First-principles data

Ti3VWSi3 (P6322) was studied in DFT (PBE) (remark: doubtful: the average over energy may be far from the value at the Fermi level itself, and can even change the other way), where its electronic DOS in a window of about ±0.4 eV centered on the Fermi energy equals 0.710 states/eV per atom.
orthorhombic AsIn3P2 (Imm2, orthorhombic) was studied in PET-MAD-S 1.6+D3(BJ) (machine-learned potential), where its GH equals 27.71 GPa, its E_VRH equals 72.59 GPa, its ν_VRH equals 0.310, its Vickers hardness HV from an empirical formula equals 4.184 GPa, its polycrystalline longitudinal sound velocity equals 4.449 km/s and its transverse sound velocity vt of the polycrystalline aggregate equals 2.335 km/s.
Within PBE0@PBE, the (0001) surface of ilmenite-type MgGeO3 (R-3) (9.2 Å film) is found to have a calculated minimum direct band gap of 6.353 eV. Experiment gives bulk MgGeO3 (Pbca) an optical gap of 5.68 eV (polycrystal, 295 K, diffuse reflectance).
monoclinic Hf2Si8TaTi (Pm, monoclinic) was studied in DFT (PBEsol), where its calculated density equals 7.445 g/cm3, its average nearest-neighbour interatomic distance equals 2.525 Å, its length of lattice vector a equals 7.184 Å, its unit-cell parameter b equals 3.603 Å, its c lattice constant equals 7.212 Å and its angle β between the conventional lattice vectors a and c equals 104.4 °.
Within DFT (PBEsol), AlIn5P3As3 (Pm) is found to have a formation energy from the elements of -0.24 eV per atom.
Within PBEsol0, tetragonal ordered Mg0.75Cd0.25O (P4/mmm, tetragonal) (under -2% of biaxial strain in the (001) plane) is found to have a calculated widest DOS gap near the Fermi level EF of 3.236 eV and a calculated HOMO-LUMO gap of 3.236 eV.
CdP2Sn chalcopyrite(110) surface (8.3 Å film) was studied in WC, where its E_vac − E_CBM equals 4.35 eV. Measurements on CdP2Sn (chalcopyrite, I-42d) find an electron affinity of 4.41 eV.
A neutral He interstitial in Al2Se3 (Cc) (30-atom cell) was studied in HSE06@PBE, where its calculated widest DOS gap near the Fermi level EF equals 2.885 eV and its calculated HOMO-LUMO gap equals 2.885 eV. In experiments on undoped Al2Se3 (Cc), the band gap is 3.1 eV.
Within DFT-LDA, Ge3Si3N8 (Pm) is found to have a cell volume per atom of 11.0 Å³/atom.
Within DFT (PBEsol), As incorporated on the Sn sublattice (next to 4 Au and 2 Cu) in orthorhombic Au2CuSn3 (Cmc21, orthorhombic) (8.33% As) is found to have an electronic DOS in a window of about ±0.4 eV centered on the Fermi energy of 0.377 states/eV per atom.
Within DFT (r2SCAN), rhombohedral Al5As3PSb (R3m, rhombohedral) is found to have a length of lattice vector a of 4.055 Å and a c lattice constant of 49.76 Å.
Within DFT (PBE), the (001) surface of FeB-type TiSi (Pnma) (9.9 Å film) is found to have an electronic DOS in a window of about ±0.2 eV centered on the Fermi energy of 0.841 states/eV per atom.
Neutral Cu at an interstitial site in tetragonal ordered Sn0.5Ge0.5O (P4/nmm, tetragonal) (32-atom cell) was studied in rVV10, where its calculated widest DOS gap near the Fermi level EF equals 0.797 eV and its calculated HOMO-LUMO gap equals 0.000 eV.
Within DFT (PBEsol), a sheet of 3R-NbSe2 (4 layers) is found to have a calculated bandgap energy of 0.00 eV. Experimentally, bulk NbSe2 (trigonal prismatic polymorph) has a band gap of 0 eV (a metal, no gap).
In incorporated on the Si sublattice (next to 4 Si) in cubic C3Si5 (P-43m, cubic) (1 in 20) was studied in DFT (PBE) (remark: doubtful: the moment doesn't fit the electron count, so bands are partly filled on this k-mesh), where its net spin magnetic moment per cell equals 0.852 μB and its largest single-site spin moment (m_max) equals 0.132 μB.
Within DFT-LDA, a sheet of CdCl2-type I2Ni (2 layers) (remark: not the ground state) is found to have an ionization potential of 5.26 eV.
A sheet of α-GeSe (Pnma) (4 layers) was studied in HSE06@PBE, where its ionization potential equals 5.01 eV. In experiments on GeSe (orthorhombic (GeS-type, Pnma)), the ionisation energy is 5.47 eV (photoemission).
GeSiN2O (P21) was studied in DFT (PBEsol), where its length of lattice vector a equals 5.372 Å, its unit-cell parameter b equals 4.988 Å, its c lattice constant equals 5.388 Å, its calculated density equals 3.726 g/cm3, its average nearest-neighbour interatomic distance equals 1.699 Å and its angle β between the conventional lattice vectors a and c equals 116.7 °.
V substituting for Hf in HfTiZr2O8 (I-42m) (1 in 5) was studied in DFT (r2SCAN), where its net spin magnetic moment per cell equals 1 μB and its largest single-site spin moment (m_max) equals 0.927 μB.
A sheet of ScGe2SbS5 (P3m1) (1 layer) was studied in rev-vdW-DF2, where its formation energy from the elements equals -0.78 eV per atom.
triclinic BaFe2O8P2(100) surface (P-1, triclinic) (12.1 Å film) was studied in DFT (PBE), where its E_vac − E_CBM equals 4.51 eV.
Bi incorporated on the Te sublattice in TeZn (1 in 16) was studied in DFT (PBE), where its calculated widest DOS gap near the Fermi level EF equals 0.818 eV and its calculated HOMO-LUMO gap equals 0.000 eV. Measurements on undoped TeZn (sphalerite, F-43m) find a band gap of 2.25 eV (at Γ).
rhombohedral HgPbS2(11-20) surface (R3m, rhombohedral) (8.2 Å film) was studied in DFT (r2SCAN), where its E_vac − E_CBM equals 3.71 eV.
Within DFT (PBE), Ti3Ni (Pm-3m) is found to have a formation energy from the elements of -0.08 eV per atom.
A neutral Pd-site vacancy in orthorhombic Ge2PdPt (Pmn21, orthorhombic) (32-atom cell, from the pure elements) was studied in DFT (r2SCAN) (remark: doubtful: it includes the strain energy of another functional's geometry), where its defect formation energy equals 1.51 eV.
Within DFT (PBE), rhombohedral As3Sn4 (R-3m, rhombohedral) (remark: doubtful) is found to have an electronic DOS in a window of about ±0.2 eV centered on the Fermi energy of 0.344 states/eV per atom.
hexagonal MoN2Ti(11-20) surface (P-6m2, hexagonal) (4.3 Å film) was studied in DFT (PBE), where its electronic DOS in a window of about ±0.2 eV centered on the Fermi energy equals 0.724 states/eV per atom.
matlockite-type BaClF was studied in PBEsol+D3(BJ), where its calculated widest DOS gap near the Fermi level EF equals 5.772 eV and its calculated HOMO-LUMO gap equals 5.772 eV.
Within DFT (PBE), δ-NW(11-20) surface (P-6m2, hexagonal) (7.2 Å film) is found to have an average nearest-neighbour interatomic distance of 2.142 Å, a vertical distance between the film's topmost and bottommost nuclei of 5.604 Å and a minimum distance between any two atoms of 2.104 Å.
A neutral Ti-site vacancy in rhombohedral CNTi2 (R-3m, rhombohedral) (28-atom cell) was studied in DFT (PBEsol), where its mean outward displacement of first-shell atoms from the defect site equals 0.073 Å and its maximum host-atom displacement equals 0.093 Å.
Within DFT (r2SCAN), OZn(10-10) surface (11.4 Å film) is found to have an E_vac − E_CBM of 4.58 eV. In the lab, it shows an electron affinity of 4.6 eV (single crystal, (10-10) face, sputtered and annealed, extrapolated to time zero after annealing, ARUPS).
hexagonal AuGeSc (P63mc, hexagonal) was studied in DFT (r2SCAN) (remark: doubtful), where its electronic DOS in a window of about ±0.2 eV centered on the Fermi energy equals 0.140 states/eV per atom.